* Al$_{2}$SeS (space group Pmn2$_{1}$, No. 31), +1% strain along [001], no Poisson relaxation: GW (G₀W₀@PBE) calculated band gap 2.67 eV
* Re$_{4}$As$_{6}$S$_{3}$ (space group R3m, No. 160), under uniaxial strain of +1% in the [11-20] direction: MACE-MPA-0 (machine-learned potential) energy relative to the unstrained cell 0.736 meV/atom, uniaxial stress, positive in tension 1.218 GPa
* RuNi (space group R-3m, No. 166), +0.8% equibiaxial strain in (0001): GGA-PBE density of states within about 0.2 eV of the Fermi level 1.416 states/eV per atom, mean Fermi velocity 3.551 10⁵ m/s, energy relative to the unstrained cell 2.489 meV/atom, mean in-plane stress, positive in tension 4.223 GPa
* Ag$_{5}$CuSn$_{2}$ (space group Pm, No. 6), +0.8% equibiaxial strain in (001): PET-MAD-S 1.6 (machine-learned potential) volume 18.2 Å³/atom
* Ag$_{2}$MnOF$_{4}$ (space group Cmcm, No. 63): PBE+U energy of formation -1.72 eV/atom
* In$_{2}$PBr (space group R3m, No. 160): PBEsol+D3 volume 30.3 Å³/atom
* LuIn$_{3}$ (space group Pm-3m, No. 221): PET-OMAD-S (machine-learned potential) volume 23.2 Å³/atom; vs experimental value: volume 23.59 Å³/atom (diffraction)
* Cd$_{7}$S$_{4}$Se$_{3}$ (space group R3m, No. 160): optB88-vdW hole mass (harmonic mean over directions) 0.288 m_e
* Ca$_{3}$SeTe$_{2}$ (space group P-6m2, No. 187): PET-OMat-S (machine-learned potential) elastic constant C44 20.85 GPa, Poisson's ratio (Hill average) 0.259, longitudinal speed of sound in a polycrystal 4.108 km/s, transverse speed of sound in a polycrystal 2.342 km/s, elastic Debye temperature 246.8 K
* pyrite-type MgTe$_{2}$ (space group Pa-3, No. 205), +3% equibiaxial strain in (111): GGA-PBEsol (remark: doubtful) hole mass (harmonic mean over directions) 0.510 m_e
* Mg$_{2}$TaSb$_{3}$O$_{12}$ (space group Cmm2, No. 35): MACE-MPA-0 (machine-learned potential) (remark: without LO-TO splitting) top optical phonon 793 cm-1
* MnI$_{2}$ (space group C2/m, No. 12), under uniaxial strain of -1.6% in the [010] direction: LDA largest spin moment on one atom 4.341 μB, hole mass (harmonic mean over directions) 0.599 m_e, energy relative to the unstrained cell 1.341 meV/atom, uniaxial stress, positive in tension -0.876 GPa; vs experimental value: unstrained MnI2 (CdI2 type, P-3m1): ordered moment 4.6 μB (for Mn, helimagnetic phase)
* InGa2N3 (space group Imm2): HSE calculated smallest direct gap 1.846 eV
* MoVS$_{2}$Se$_{2}$ (space group P3m1, No. 156): PBE+D3(BJ) volume 18.1 Å³/atom
* MoCoCu$_{2}$ (space group Amm2, No. 38): SevenNet-0 (machine-learned potential) volume 12.6 Å³/atom
* MoReS$_{4}$ (space group P-6m2, No. 187): rev-vdW-DF2 lattice constant a 3.168 Å, lattice constant c 12.16 Å, density 6.444 g/cm³, mean distance to the nearest neighbour 2.408 Å
* SnWO5 (space group Cc), at 2 GPa: MS2 calculated smallest direct gap 1.660 eV
* Y$_{2}$Pb$_{2}$O$_{7}$ (space group Fd-3m, No. 227): MACE-MPA-0 (machine-learned potential) volume 14.4 Å³/atom
* cubic perovskite SrTiO$_{3}$, -1.5% equibiaxial strain in (111): PET-MAD-S 1.6 (machine-learned potential) volume 11.7 Å³/atom; vs experimental value: unstrained SrTiO3 (Pm-3m): volume 11.91 Å³/atom (diffraction)
* B₈MnMo (space group P2/m, monoclinic): WC net moment 0.06 μB/atom
* In$_{4}$SiGe$_{3}$O$_{14}$ (space group R-3m, No. 166), under uniaxial strain of -1% in the [1-100] direction: GGA-PBE (remark: doubtful) hole mass (harmonic mean over directions) 4.016 m_e
* GaAlN$_{2}$ (space group Cm, No. 8), -1% equibiaxial strain in (001): SevenNet-l3i5+D3(BJ) (machine-learned potential) energy relative to the unstrained cell 2.369 meV/atom, mean in-plane stress, positive in tension -3.544 GPa
* SnSi$_{3}$ (space group R3m, No. 160), constrained to the GeSi$_{3}$ lattice: GFN1-xTB (tight binding) elastic constant C44 6.02 GPa
* SnSSe (space group Cc, No. 9): GGA-PBEsol calculated smallest direct gap 1.039 eV
* Zr$_{6}$GaSn (space group P-6m2, No. 187), constrained to the Ti$_{6}$GaSn lattice: GGA-PBE density of states within about 0.2 eV of the Fermi level 0.562 states/eV per atom
* GeSb$_{4}$Se$_{4}$ (space group P-3m1, No. 164): LDA (remark: without LO-TO splitting) top optical phonon 201 cm-1
* SrH2 (space group Pnma), on the lattice of BaH2: GGA-PBEsol lowest optical phonon at the zone centre (negative if imaginary) 50.95 cm⁻¹, mean electronic relative permittivity 4.084, long-wavelength refractive index (mean over directions) 2.021
* Fe$_{2}$Co$_{3}$Pt$_{3}$ (space group P4mm, No. 99): EAM (force field) bulk modulus 195 GPa
* TaW$_{6}$Mo (space group P2/m, No. 10): PBE+SOC density of states within about 0.2 eV of the Fermi level 0.433 states/eV per atom
* W$_{3}$Nb$_{2}$ (space group Fmmm, No. 69), constrained to the W$_{3}$Mo$_{2}$ lattice: r²SCAN density of states within about 0.2 eV of the Fermi level 0.486 states/eV per atom
* C15 ZrZn$_{2}$: LDA+SOC density of states within about 0.2 eV of the Fermi level 1.261 states/eV per atom
* Pt$_{2}$SSe$_{3}$, free-standing 2D crystal, in-plane strain: +2%, biaxial: PET-OMAD-S (machine-learned potential) energy relative to the unstrained cell 7.220 meV/atom, mean in-plane stress, positive in tension 1.447 N/m